Computed values

We ran r2SCAN+D3(BJ)-ATM on NaLi2Se3S6 (space group #44) (remark: doubtful: the cell and its end members may not have kept one structure) and found that its enthalpy of mixing ΔH_mix from the Imm2 end members NaLi2Se9 and NaLi2S9 is 4.960 meV per atom.
When Hf2Ge (space group #140) (uniaxial strain ∥ [110]: +1%) is calculated with r2SCAN, the mean transverse normal strain is -0.228 %.
We ran PBEsol on Ta2Mo3 (space group #139) (same cell size and shape as W2Mo3) and found that its min. optical phonon freq. at Γ (imag. as negative) is 99.49 cm⁻¹, its phonon contribution to the basal-plane electrical resistivity at 300 K is 4.151 micro-ohm cm, its e-ph resistivity at 300 K (I ∥ c) is 5.040 micro-ohm cm, its EPC constant λ is 0.273 and its electron mean free path at 300 K is 19.02 nm. Measurements on unstrained Mo0.6Ta0.4 (alloy, Im-3m) find a resistivity of 21.2 μΩ cm (273 K, dc four-probe).
When Ti2RuAl3 (space group #156) is calculated with PBEsol, the volume per atom is 15.7 Å^3/atom.